First-principles data

B3LYP gives rhombohedral Na₂AgTlF₆ (R3, #146) (-3% biaxial strain in the (11-20) plane, other dimensions held) a calculated min. direct gap of 3.046 eV. HSE06+D3 predicts that triclinic C₁₀H₁₂N₂O₈S₂ (P1̄, #2) (+2% biaxial strain in the (001) plane) has a calculated min. direct gap of 5.174 eV. r2SCAN+D3(BJ) gives rock-salt CdS (Fm-3m) a calculated min. direct gap of 2.361 eV. In the lab, CdS (P63mc) shows a band gap of 2.4 eV (bulk). HSE06 predicts that Ca2TeF2 (P-3m1) (-1% biaxial strain in the (11-20) plane) has a calculated min. direct gap of 2.466 eV, a ΔE vs. the undeformed cell of 1.281 meV per atom and a half-trace of the in-plane stress tensor (compression negative) of -0.986 GPa. HSE03 gives tetragonal ordered Si₀.₅Ge₀.₅ (P4̄m2, #115) a calculated min. direct gap of 0.932 eV. HSE06+D3 predicts that monoclinic C₂H₆N₄Se₂ (P2₁/c, #14) (at 3 GPa) has a calculated min. direct gap of 1.915 eV. HSE06+D3 predicts that trigonal ZrAs₂O₆F₂ (P3̄m1, #164) (+2.4% uniaxial strain along [0001], other dimensions held) has a calculated min. direct gap of 5.882 eV, a ΔE vs. the undeformed cell of -0.142 meV per atom and an axial stress under uniaxial loading (tensile positive) of 0.346 GPa. evGW@r2SCAN gives orthorhombic C₂N₂ (cyanogen) (Pbca, #61) (+2% biaxial strain in the (001) plane) a calculated min. direct gap of 10.11 eV. r2SCAN predicts that Ba5TaSb3O15 (P3m1) has a calculated min. direct gap of 1.625 eV. r2SCAN predicts that Hf3TiO8 (Cmmm) (on the lattice of Hf3ZrO8) has a calculated min. direct gap of 1.944 eV. HSE03 gives Sn5SSe3Te (I4mm) (+1% uniaxial strain along [001]) a calculated min. direct gap of 0.226 eV. LDA gives a sheet of B₂NP a calculated min. direct gap of 1.738 eV. HSE06 predicts that Zn2Sb2O7 (C2/m) (+2.4% uniaxial strain along [001]) has a calculated min. direct gap of 3.572 eV, a ΔE vs. the undeformed cell of 0.852 meV per atom and an axial stress under uniaxial loading (tensile positive) of 0.897 GPa. GW (G0W0@r2SCAN) predicts that tetragonal BeCP₂ (I4̄2d, #122) has a calculated min. direct gap of 1.915 eV. HISS predicts that rutile tin dioxide (P4₂/mnm, #136) has a calculated min. direct gap of 4.391 eV. In experiments on it, the band gap is 3.5 eV (n-type electrode). DD-r2SCANH predicts that CsCaSbCl6 (P312) (+1% biaxial strain in the (0001) plane, other dimensions held) has a calculated min. direct gap of 6.030 eV and a median optical excitation energy of 10.79 eV. PBEsol+D3 predicts that chalcopyrite silver aluminum sulfide has a calculated min. direct gap of 2.090 eV. In the lab, AgAlS2 (I-42d) shows a band gap of 3.13 eV (chalcopyrite). HSE06 gives Li2CdSiS2Se2 (Cc) (-0.75% biaxial strain in the (001) plane) a calculated min. direct gap of 3.114 eV. HSE06 gives In4GaAs4Sb (R3m) a calculated min. direct gap of 0.313 eV. HSE06@PBE gives TeBr (P-1) (on the lattice of TeI) a calculated min. direct gap of 1.609 eV. r2SCAN+D4 gives hexagonal Kr (krypton) (P6₃/mmc, #194) (at 8 GPa) a calculated min. direct gap of 8.744 eV. Experimentally, Kr (Fm-3m) at ambient pressure has a band gap of 11.6 eV (exciton series limit in absorption and reflection). HISS predicts that N-niobium pentoxide has a calculated min. direct gap of 4.341 eV and a direction-averaged hole mass mh (harmonic mean) of 9.225 m_0. In experiments on Nb2O5 (orthorhombic, Pbam), the band gap is 3.5 eV. LDA predicts that tetragonal LuAgSe₂ (P4̄2₁m, #113) has a calculated min. direct gap of 0.900 eV. HSE06 gives tetragonal SrCu₂O₂ (I4₁/amd, #141) (+2% biaxial strain in the (100) plane) a calculated min. direct gap of 3.227 eV, a direction-averaged hole mass mh (harmonic mean) of 0.874 m_0, a ΔE vs. the undeformed cell of 5.627 meV per atom and a half-trace of the in-plane stress tensor (compression negative) of 3.018 GPa. As measured, unstrained SrCu2O2 (I41/amd) has a band gap of 3.3 eV (298 K).